Calculated properties

| Formula | Space group | Case | Method | Remark | Result | measured |
|---|---|---|---|---|---|---|
| L12 Fe3Pt | Pm-3m | -0.5% biaxial strain in the (111) plane | LAK | - | net moment 2.36 μB per atom | unstrained Fe3Pt (Cu3Au (L1_2) type, ordered, Pm-3m): saturation moment per atom 2.2 μB (extrapolated to 0 K, magnetization) |
| TiIrCoPt | F$\bar{4}$3m, #216 | - | PBEsol+SOC | - | net moment 0.33 μB per atom | - |
| V$_{7}$Sn | I4/mmm, #139 | - | rev-vdW-DF2 | - | calculated band gap 0.00 eV | - |
| K$_{2}$Hf$_{2}$O$_{5}$ | C2/m, #12 | - | r2SCAN | doubtful: two programs disagree under PBEsol | extinction coefficient at 193 nm 0.375 | - |
| Bi$_{4}$As$_{2}$S$_{3}$ | P$\bar{3}$m1, #164 | - | HISS | - | calculated smallest direct gap 1.211 eV | - |
| C3H6NSb | C2/c | at 1 GPa | r2SCAN+D3(BJ) | - | longest distance from H to its first shell of neighbours 1.087 Å; change in volume -7.838 % | - |
| NiCrF5 | C2/c | - | r2SCAN | - | net moment 0.71 μB per atom | - |
| Zr5Al2C3 | R-3m | - | HSEsol | - | density of states within about 0.2 eV of the Fermi level 0.220 states/eV per atom | - |
| CoPt$_{3}$Al$_{12}$ | P4/mmm, #123 | - | HSE06 | - | calculated band gap 0.00 eV | - |
| BeZnSeTe | I$\bar{4}$m2, #119 | - | r2SCAN | - | energy of formation -0.64 eV per atom | - |
| TiSn$_{3}$S$_{7}$Se | R3m, #160 | +1% uniaxial strain parallel to [0001] | PBEsol | - | mean electron mass 0.62 electron masses | - |
| Ta2Co2AlSb | I-42d | - | SevenNet-0 (machine-learned potential) | - | bulk modulus 170 GPa | - |
| LiHg$_{2}$TlS$_{4}$ | I$\bar{4}$2m, #121 | - | r2SCAN | - | calculated band gap 0.80 eV | - |
| Ca$_{2}$Mg$_{5}$Si$_{3}$ | P4mm, #99 | fixed Sr$_{2}$Mg$_{5}$Si$_{3}$ cell | PBEsol | - | density of states within about 0.2 eV of the Fermi level 0.289 states/eV per atom | - |
| TiCo$_{5}$As | P4/mmm, #123 | - | PET-OMat-S (machine-learned potential) | - | energy of formation -0.12 eV per atom | - |
| CaPdGaGe | R3m, #160 | - | PBEsol | - | energy of formation -0.61 eV per atom | - |
| Mo$_{3}$NbSe$_{8}$ | P$\bar{6}$m2, #187 | - | M06-SX | - | density of states within about 0.4 eV of the Fermi level 0.141 states/eV per atom | - |
| Rb$_{2}$PdNiH$_{6}$ | P$\bar{3}$m1, #164 | fixed K$_{2}$PdNiH$_{6}$ cell | MACE-MPA-0 (machine-learned potential) | - | elastic constant C44 9.06 GPa; Poisson's ratio (Hill average) 0.331; longitudinal speed of sound in a polycrystal 3.930 km/s; transverse speed of sound in a polycrystal 1.976 km/s; elastic Debye temperature 277.1 K | - |
| Ir3Fe3Ni | Cmcm | - | TM | - | calculated band gap 0.00 eV | - |
| UPd2Pb2 | I4/mmm | - | PBEsol | - | density of states within about 0.4 eV of the Fermi level 1.881 states/eV per atom; largest spin moment on one atom 2.632 μB | - |
| Al$_{2}$Cu | I4/mmm, #139 | - | r2SCAN | - | longitudinal speed of sound in a polycrystal 5.729 km/s; transverse speed of sound in a polycrystal 2.549 km/s; elastic Debye temperature 353.8 K | Al2Cu (I4/mcm): Debye temperature 402 K (single crystal, from elastic constants, pulse-echo-overlap elastic constants at 4.2 K) |
| Cs$_{4}$KCuO$_{2}$S | P4/mmm, #123 | - | r2SCAN | - | elastic constant C33 55.72 GPa; elastic constant C44 5.38 GPa; Poisson's ratio (Hill average) 0.336; longitudinal speed of sound in a polycrystal 3.010 km/s; transverse speed of sound in a polycrystal 1.497 km/s; elastic Debye temperature 154.6 K | - |
| A15 V$_{3}$Pd | Pm$\bar{3}$n, #223 | - | r2SCAN+rVV10 | - | volume 13.6 Å³ per atom | volume 13.96 Å³/atom (diffraction) |
| RuW3Ni2Ag2Al8 | Fmmm | - | optB86b-vdW | doubtful: it includes the strain energy of another functional's geometry | energy of formation -0.16 eV per atom | - |